[r2SCAN+rVV10] (PH4)Cl·3HF (space group P1, #1): calculated electronic band gap = 5.29 eV
[DFT-HSE06] Ag3Sn5P6 (space group I-43m, #217): calculated electronic band gap = 1.00 eV
[DFT-HSE06] TiSnO3 (space group R3m, #160): calculated electronic band gap = 2.66 eV; vs experiment: TiSnO3 (R-3): band gap 1.82 eV (powder, diffuse reflectance)
[HSE06+D3] GaSBr (space group P3m1): calculated electronic band gap = 2.62 eV
[DFT-HSE06] HfTiO4 (space group I41/amd): calculated electronic band gap = 5.30 eV; vs experiment: HfTiO4 (orthorhombic, Pbcn): optical gap 3.42 eV (nanostructure, nanocrystalline sputtered film, allowed indirect transition, optical transmission)
[DFT-HSE06] Na2Cd3HfO6 (space group Fddd, #70): calculated electronic band gap = 2.62 eV
[DFT-HSE06] (O2)NbF6 (space group Immm, #71): calculated electronic band gap = 2.15 eV
[DFT-HSE06] Bi2OF4 (space group P-1, #2): calculated electronic band gap = 5.60 eV
[r2SCANh] NiTa2O6 (space group Pbcn, #60): calculated electronic band gap = 3.84 eV
[DFT-HSE06] Lu3Al5O12 (space group Ia-3d, #230): calculated electronic band gap = 6.64 eV; vs experiment: band gap 7.0 eV (garnet)
[DFT-HSE06] ZnIn2S4 (space group I-4, #82): calculated electronic band gap = 2.67 eV; vs experiment: ZnIn2S4 (hexagonal, P63mc): band gap 2.4 eV (powder, UV-vis diffuse reflectance)
[DFT-HSE06] Ca2MgHgS4 (space group P-3m1, #164): calculated electronic band gap = 3.10 eV
[DFT-HSE06] ZnBeSi2N4 (space group P21, #4): calculated electronic band gap = 5.89 eV
[r2SCAN+U+rVV10] FeSb2O(CO2)F11 (space group P1, #1): calculated electronic band gap = 2.04 eV
[DFT-HSE06] BeAl2GeAs4 (space group I-42m, #121): calculated electronic band gap = 1.48 eV
[DFT-HSE06] SrPb3Se4 (space group Pm-3m, #221): calculated electronic band gap = 0.84 eV